DFT results

r2SCAN+D3(BJ) gives MoVS3Te (P3m1) an energy of formation of -0.87 eV per atom.
rVV10 predicts that Hf4Se3S5 (P3m1) has a computed smallest direct gap of 0.900 eV.
HSE06 predicts that Ag2HgSnS4 (I-42m) (-1% uniaxial strain along [001]) has a volume of 24.9 Å³ per atom.
r²SCAN gives HfNiGe (Pnma) (on the lattice of TiNiGe) a mean distance to the nearest neighbour of 2.426 Å and a mean distance from the Hf site to its 11 nearest neighbours of 2.763 Å.
BEEF-vdW gives L21 SnPd2Hf (under biaxial strain of -1.6% in the (001) plane) a density of states within about 0.2 eV of the Fermi level of 0.405 states/eV per atom, a mean Fermi velocity of 5.055 10⁵ m/s, an energy relative to the unstrained cell of -0.874 meV/atom and a mean in-plane stress, positive in tension of 0.341 GPa.
HSE06 gives WNb2C3 (Amm2) a density of states within about 0.2 eV of the Fermi level of 0.415 states/eV per atom.
HSE06 predicts that Sn2Ti2Te3SSe4 (#1) has a lowest optical phonon at the zone centre (negative if imaginary) of 30.96 cm⁻¹.
HSE06 predicts that TiNi (#11) (uniaxial [100] strain of +2%) has a lowest optical phonon at the zone centre (negative if imaginary) of 154.9 cm⁻¹.
HSE06 predicts that SbGaAlAs3 (C2221) has a computed band gap of 0.00 eV.
r2SCAN+rVV10 predicts that Mo3Co (#71) (uniaxial [001] strain of -0.5%) has a density of states within about 0.2 eV of the Fermi level of 0.748 states/eV per atom, a mean Fermi velocity of 4.577 10⁵ m/s, a spin polarisation near the Fermi level of 6.66 %, a largest spin moment on one atom of 1.828 μB, an energy relative to the unstrained cell of 0.303 meV/atom and a uniaxial stress, positive in tension of -1.168 GPa.
SCAN gives BaSiN2 (#122) (under biaxial strain of +1.6% in the (110) plane) a volume of 14.6 Å³ per atom. In experiments on unstrained BaSiN2 (Cmce), the volume is 15.09 Å³/atom (150 K, diffraction).
PET-MAD-S 1.6+D3(BJ) (machine-learned potential) gives AlGaO3 (#160) a volume of 10.2 Å³ per atom.
r²SCAN predicts that B3N2P (I-4m2) has a lattice constant a of 2.785 Å, a lattice constant c of 11.86 Å, a density of 3.299 g/cm³, a mean distance to the nearest neighbour of 1.676 Å, a shortest distance from B to its first shell of neighbours of 1.636 Å and a longest distance from B to its first shell of neighbours of 1.642 Å.
PBEsol predicts that CuNi2Co (#166) (remark: without LO-TO splitting) has a top optical phonon of 299 cm⁻¹.
PBEsol predicts that La5Si2O12 (#12) has a transverse speed of sound in a polycrystal of 3.082 km/s and an elastic Debye temperature of 426.2 K.
PBEsol predicts that InPt2Zn (#25) (under biaxial strain of -0.5% in the (010) plane) has a density of states within about 0.2 eV of the Fermi level of 0.266 states/eV per atom, a mean Fermi velocity of 10.68 10⁵ m/s, an energy relative to the unstrained cell of 0.590 meV/atom and a mean in-plane stress, positive in tension of -1.319 GPa.